{"compound": "CrMoSi4C6", "space_group": "P3m1", "method": "GGA-PBEsol", "density of states within about 0.4 eV of the Fermi level [states/eV per atom]": 0.286, "spin polarisation near the Fermi level [%]": 15.15, "shear modulus (Hill average) [GPa]": 119.6, "Young's modulus (Hill average) [GPa]": 302.7, "elastic constant C11 [GPa]": 409.5, "elastic constant C12 [GPa]": 132.7}
{"compound": "Cs2KNaOI2", "space_group": "Immm", "method": "GGA-PBEsol", "remark": "without LO-TO splitting", "top optical phonon [cm⁻¹]": 268}
{"compound": "beta-MgAgSb", "space_group": "P4/nmm", "method": "GGA-PBEsol", "volume [Å³ per atom]": 21.7, "experiment": "MgAgSb (I-4c2): volume = 22.27 Å³/atom (diffraction)"}
{"compound": "monoclinic Mn4FeGa", "space_group": "C2/m", "method": "PBEsol+DMFT", "largest lasting moment of a d shell in the paramagnet [μB]": 1.462, "largest instantaneous moment of a d shell [μB]": 2.448, "mass enhancement of the quasiparticles": 2.741}
{"compound": "GaBNAs", "space_group": "P-6m2", "method": "rev-vdW-DF2", "remark": "doubtful: the gap is so narrow that the bands may be inverted", "mean electron mass [electron masses]": 0.10}
{"compound": "hexagonal zirconium disulfide (ZrS2)", "space_group": "P63mc", "system": "ε = +3% along [11-20], all other strain components zero", "method": "PET-OMat-S+D3(BJ) (machine-learned potential)", "energy relative to the unstrained cell [meV/atom]": 7.872, "uniaxial stress, positive in tension [GPa]": 3.686}
{"compound": "CaSrSb2As2", "space_group": "Pm", "method": "HSE", "remark": "doubtful: it includes the strain energy of another functional's geometry", "energy of formation [eV per atom]": -0.75}
{"compound": "rhombohedral LiSr2O6I", "space_group": "R-3", "method": "r²SCAN", "calculated band gap [eV]": 3.46}